Calculated properties

[r²SCAN] palladium diselenide [Pa-3], at 6 GPa: volume per atom = 19.1 Å3/atom [observed: PdSe2 (Pbca) at ambient pressure: volume = 21.20 Å³/atom (diffraction)]